First-principles data

Ti on the Sc site (TiSc) (site 1 of 2) in monoclinic LaY<sub>3</sub>Sc<sub>4</sub>O<sub>12</sub> (Pm) (1/8 substitution) was studied in HSE06, where its calculated widest gap near the Fermi level equals 3.068 eV, its calculated gap between filled and empty levels equals 2.529 eV, its net spin moment of the cell equals 1 μB and its largest spin moment on one atom equals 0.731 μB.

tetragonal CsAgC<sub>2</sub> (P4<sub>2</sub>/mmc) was studied in HSE06, where its calculated widest gap near the Fermi level equals 3.466 eV and its calculated gap between filled and empty levels equals 3.466 eV.

Within B1WC, neutral interstitial O (O<sub>i</sub>) in monoclinic La<sub>2</sub>BiO<sub>5</sub> (C2) (32 atoms/cell) is found to have a calculated widest gap near the Fermi level of 2.367 eV and a calculated gap between filled and empty levels of 2.367 eV.

Sn on the Si site (SnSi) in orthorhombic Ge<sub>3</sub>Si (Pmmn) (25% Sn-doped) was studied in HSEsol, where its calculated widest gap near the Fermi level equals 0.591 eV and its calculated gap between filled and empty levels equals 0.591 eV.

Ge on the Sn site (GeSn) in rhombohedral PbSnSSe (R-3m) (1/8 substitution) was studied in r²SCAN0 (remark: doubtful: the cells may differ in a second way, such as a distortion that only some of them made, so their differences needn't come from the stated change), where its calculated widest gap near the Fermi level equals 1.256 eV and its calculated gap between filled and empty levels equals 1.256 eV.

Within HSE06, a neutral Ag antisite on the Ge site (AgGe) in tetragonal AgAlGeSe<sub>4</sub> (I-4) (35 atoms/cell) (remark: doubtful: a hybrid seldom loses a moment, so this one has probably kept a false state from its start) is found to have a calculated widest gap near the Fermi level of 1.777 eV, a calculated gap between filled and empty levels of 0.000 eV, a net spin moment of the cell of 0.000 μB and a largest spin moment on one atom of 0.000 μB. When undoped AgAlGeSe4 (phase not stated) is measured, the band gap is 2.02 eV.

Within HSE06, a neutral N vacancy (VN) (next to 4 Al) in monoclinic InAl<sub>5</sub>N<sub>3</sub>As<sub>3</sub> (Cm) (36 atoms/cell) is found to have a calculated widest gap near the Fermi level of 0.383 eV and a calculated gap between filled and empty levels of 0.000 eV.

Within HSE06, Na on the Sr site (NaSr) in orthorhombic strontium yttrium oxide (Cmcm) (10% Na-doped) (remark: doubtful: the cell isn't fully relaxed) is found to have a calculated widest gap near the Fermi level of 4.522 eV, a calculated gap between filled and empty levels of 0.000 eV, a net spin moment of the cell of 1 μB and a largest spin moment on one atom of 0.106 μB. When undoped SrY2O4 (Pnma) is measured, the band gap is 6.1 eV (vacuum-ultraviolet reflectance).